1. Ga₂PdSc₄Zn in R-3m: SevenNet-0 (machine-learned potential) atomic volume 18.8 Å³ per atom
2. ordered Zr₀.₅Ti₀.₅SeS in P2/m: r2SCAN+D3(BJ) atomic volume 22.4 Å³ per atom
3. Al₅AsNP₃ in Imm2: PBEsol atomic volume 18.3 Å³ per atom
4. Ta (tantalum metal) in Fd-3m: LDA atomic volume 17.9 Å³ per atom; vs measured: Ta (P-421m): volume 18.44 Å³/atom (295 K, diffraction)
5. FeNi in I4₁/amd: PET-OMat-S (machine-learned potential) atomic volume 11.3 Å³ per atom; vs measured: FeNi (P4/mmm): volume 11.49 Å³/atom (diffraction)
6. Hf₂S₄Se₂Zr in C2: rVV10 atomic volume 24.0 Å³ per atom
7. ZrSe₃ (zirconium triselenide) in P2₁/m: HSE06+D3 atomic volume 24.2 Å³ per atom; vs measured: volume 23.74 Å³/atom (diffraction)
8. Ga3TeSeS in Cm: PET-OMAD-S+D3(BJ) (machine-learned potential) atomic volume 23.9 Å³ per atom
9. ordered Mg₂Hf₀.₇₅Zr₀.₂₅Pb in I4/mmm: HSE06 atomic volume 21.8 Å³ per atom
10. ordered Cd₀.₇₅Zn₀.₂₅S₀.₇₅Se₀.₂₅ in Cm: HSE06 atomic volume 24.9 Å³ per atom
11. Zr2TaGe2 in P4/mbm: r2SCAN atomic volume 18.4 Å³ per atom
12. CaCuO2 in Cmmm: SevenNet-0 (machine-learned potential) atomic volume 12.0 Å³ per atom
13. FGaMoO₄ in P4/nmm: PBEsol atomic volume 13.1 Å³ per atom
14. HoRbS₂ in R-3m: r2SCAN (remark: not the ground state) atomic volume 27.1 Å³ per atom; vs measured: volume 26.87 Å³/atom (293 K, diffraction)
15. AgAlCuS₄Tl in I-4: LDA atomic volume 20.9 Å³ per atom
16. Ge₂Rh₂Sm in I4/mmm: PET-OMat-S (machine-learned potential) atomic volume 18.2 Å³ per atom
17. BiGeSc₃Te₂Y in Pm: PET-MAD-S 1.6 (machine-learned potential) atomic volume 26.1 Å³ per atom
18. wurtzite mercuric selenide: PET-OMAD-S+D3(BJ) (machine-learned potential) atomic volume 27.9 Å³ per atom; vs measured: HgSe (F-43m): volume 27.98 Å³/atom (diffraction)
19. FePd₂RuSc₄ in P4/mmm: r2SCAN atomic volume 16.7 Å³ per atom
20. N₂Sn in Pa-3: MACE-MPA-0 (machine-learned potential) atomic volume 12.1 Å³ per atom
21. InIr₂U₂ in P4/mbm: rVV10 (remark: doubtful) atomic volume 21.7 Å³ per atom
22. AlN₆Sc₅ in Cmmm: PBEsol atomic volume 10.7 Å³ per atom
23. AgBrCl₅Cs₂Pb in I4: PBEsol atomic volume 30.5 Å³ per atom
24. GaMg₄Sn in P4/mmm: MS-PBEl atomic volume 24.6 Å³ per atom
25. Cu₄GaO₈Y₃ in C2/m: r2SCAN atomic volume 14.3 Å³ per atom
26. AuBa₈In₂ in C2/m: PBEsol atomic volume 41.6 Å³ per atom
27. ordered Sr₀.₅Ca₀.₅PdGa₂Si in C2: r2SCAN+SOC atomic volume 18.8 Å³ per atom
28. CdCoOS in P4/nmm: PBEsol atomic volume 14.6 Å³ per atom
29. C₂In₃S₂Sc in R-3m: PET-OMat-S (machine-learned potential) atomic volume 16.8 Å³ per atom
30. ZnTe (zinc telluride) in R-3m: HSE06+D3 atomic volume 28.3 Å³ per atom; vs measured: ZnTe (F-43m): volume 28.08 Å³/atom (diffraction)
31. ordered Cd₀.₄Zn₀.₆S₀.₄Te₀.₆ in Cm: r2SCAN atomic volume 27.3 Å³ per atom
32. Cl₂FLa in Cmcm: rVV10 atomic volume 24.0 Å³ per atom